[HSEsol] O₇Sn₂Tl₂ (space group Fd-3m, No. 227): theoretical minimum direct band gap = 0.75 eV, ρ_calc = 9.25 g/cm³, decomposition energy (negative if stable) = 57 meV/atom
[DFT (r2SCAN)] Be₃SiW₂ (space group R-3m, No. 166): elastic shear modulus = 166 GPa, elastic modulus (E) = 404 GPa
[DFT (r2SCAN)] almandine (Al₂Fe₃O₁₂Si₃): theoretical E_gap = 0.85 eV
[DFT (r2SCAN)] Cr3Be3C (space group Fd-3m), (100) surface: surface energy per unit area = 2.94 J m⁻²
[r2SCAN+U] CrF₈Fe₇Mg₄O₃₂S₈ (space group P-1, No. 2): incompressibility = 70 GPa
[DFT (r2SCAN)] Nb₂PRh₁₀Se (space group P4/mmm, No. 123), non-spin-polarized: ρ_calc = 10.70 g/cm³, crystal binding energy relative to isolated atoms = 5.80 eV/atom, density of states at the Fermi level = 0.662 per eV per atom
[DFT (r2SCAN)] MnRu₂Sn (space group I4/mmm, No. 139): incompressibility = 201 GPa
[r2SCANh] CrIn₂₈Mg₃N₃₂ (space group P3m1, No. 156): V/N = 15.0 Å³ per atom
[r2SCAN+rVV10] Cd7P2O4S6F4 (space group P-4): theoretical E_gap = 1.78 eV
[hybrid DFT (HSE06)] PtS₄Ti (space group P2/m, No. 10): theoretical minimum direct band gap = 1.29 eV, theoretical band gap including spin-orbit coupling = 1.23 eV
[r2SCAN+rVV10] LaBi5O9 (space group Cm): V/N = 16.5 Å³ per atom
[r2SCANh] P₂₄PbSi₆Sn₅Zn₁₂ (space group C2, No. 5): V/N = 20.7 Å³ per atom
[DFT (r2SCAN)] BaNi8Al10 (space group P4/mmm), interstitial He: total magnetic moment of the cell with one extra He atom relative to the pristine cell = 0.00 μB
[HSE06, on the structure from r2SCAN] CrGaO₅Si (space group Pnma, No. 62): optical permittivity ε_opt = 3.32
[r2SCAN+D4] Br₂Sc (space group P6₃/mmc, No. 194): ρ_calc = 4.29 g/cm³, decomposition energy (negative if stable) = -5 meV/atom
[the study of adsorption in HSE06 (starting from r2SCAN's structures)] rock-salt ScSb (space group Fm-3m), (100) surface, slab: large: ΔE_O* (HSE06) = -0.02 eV
[r2SCAN+rVV10] Mg4Ge2Te3 (space group P63/mmc), (11-20) surface: surface energy per unit area = 0.59 J m⁻²
[r2SCAN+rVV10] scandium monotelluride (space group P-3m1, No. 164): magnetization M = 0.00 Bohr magnetons per atom
[r2SCAN+rVV10] KP₂Si₃ (space group C2/m, No. 12): elastic shear modulus = 35 GPa, elastic modulus (E) = 88 GPa
[DFT (r2SCAN)] Al₂Fe₂Mn(100) (space group Cmmm, No. 65): surface energy per unit area = 1.60 J m⁻²
[DFT (r2SCAN)] GeOZr₃ (space group Cmcm, No. 63): V/N = 16.8 Å³ per atom
[r2SCAN+rVV10] Bi₂KRbTi₄W₁₀ (space group P4mm, No. 99): ρ_calc = 11.25 g/cm³, decomposition energy (negative if stable) = 88 meV/atom, crystal binding energy relative to isolated atoms = 6.23 eV/atom, density of states at the Fermi level = 0.60 per eV per atom
[r2SCAN+D4] BiTeI (space group P3m1): heat of formation = -0.42 eV/atom; vs experiment: formation enthalpy = -82.58 kJ/mol (298 K, EMF data of Aliev and Babanly 2008)
[HSEsol] BeMg₂₀SSe₂₀ (space group P1, No. 1): decomposition energy (negative if stable) = 44 meV/atom
[r2SCAN+rVV10] AgAs₂In₃Se₂ (space group P-4m2, No. 115): ρ_calc = 5.66 g/cm³, decomposition energy (negative if stable) = 11 meV/atom, crystal binding energy relative to isolated atoms = 3.25 eV/atom
[hybrid DFT (HSE06)] As₄CdHg (space group Pc, No. 7): theoretical E_gap = 1.27 eV
[DFT (r2SCAN)] MgSc8In22TcS48 (space group R3): heat of formation = -1.09 eV/atom
[r2SCAN+DMFT on the frontier bands at 600 K, paramagnetic] AlTiO3 (space group R-3), bands: r2scan, kelvin: 600: paramagnetic gap from DMFT on the frontier bands = 1.9 eV, long-time local moment m_z (frontier-band DMFT, PM phase) = 1 μB
[r2SCAN+rVV10] Al₇Cr₃Te₁₄(0001) (space group P-3, No. 147): E_vac − E_F = 4.83 eV
[the study of adsorption in HSE06+D4 (starting from r2SCAN's structures)] zinc metagermanate ilmenite(0001) (remark: at this coverage): energy of adsorption of hydrogen from D4-corrected HSE06 = 1.33 eV
[DFT (r2SCAN)] TaW₃ (space group Cmcm, No. 63): incompressibility = 291 GPa
[DFT (r2SCAN)] calcium peroxide(100) (space group Pa-3, No. 205): valence band maximum below the vacuum level = 4.25 eV